Calculated properties

We ran r2SCAN meta-GGA on A-La2O3 (+1.5% biaxial strain in the (0001) plane) and found that its energy relative to the unstrained structure is 5.083 meV/atom and its average in-plane stress (tensile positive) is 3.234 GPa. We ran DFT (PBE) on Sc2AlN3 [P-3m1] and found that its ρ is 4.183 g/cm3, its nearest-neighbor distance averaged over all atoms is 2.174 Å, its unit-cell edge length a is 3.105 Å, its c is 7.554 Å and its average distance from the Al site to its 6 nearest neighbors is 2.121 Å. We ran DFT (PBEsol) on β′-CdAg (on the lattice of MgAg) and found that its elastic tensor component C44 is 63.59 GPa and its Poisson's ratio (Hill) is 0.401. When Ca2GeO4 [P21/c] is calculated with DFT (PBEsol), the formation energy is -2.61 eV/atom. We ran PBE+D3(BJ) on ordered WTaSe3.5Te0.5 [P3m1] and found that its atomic volume is 21.1 A^3/atom. When Ga4TeSeS2 [Amm2] is calculated with AM05 (remark: doubtful: it includes the strain energy of another functional's geometry), the formation energy is -0.34 eV/atom. As measured, GaTe0.5Se0.5 (alloy, monoclinic, C2/m) has a band gap of 1.8 eV (nanostructure, photoluminescence). We ran HSE06@PBE on ordered GaTe0.5Se0.5 [P3m1] and found that its theoretical band gap E_g is 0.98 eV. When CsRbSnI6 [P42/mmc] is calculated with MACE-MPA-0 (machine-learned potential) (remark: doubtful), the configurational energy (F-43m ordering taken as zero) is -0.127 meV/atom. We ran r2SCAN+D3(BJ) on Mo3ReS8 [P-6m2] (-2.4% biaxial strain in the (0001) plane) and found that its unit-cell edge length a is 3.103 Å, its c is 24.78 Å, its ρ is 5.871 g/cm3, its nearest-neighbor distance averaged over all atoms is 2.389 Å, its shortest bond length from Re to its first coordination sphere is 2.395 Å and its longest Re bond length in the first coordination shell is 2.395 Å. When Al3PAsSb [Cm] is calculated with HSE06 hybrid DFT, the theoretical minimum direct band gap is 1.530 eV. When K4Pd3AuPb4 [C222] is calculated with r2SCAN meta-GGA (remark: doubtful: it includes the strain energy of another functional's geometry), the formation energy is -0.29 eV/atom. We ran DFT (PBEsol) on NiIn2 [I4/mmm] and found that its atomic volume is 18.3 A^3/atom.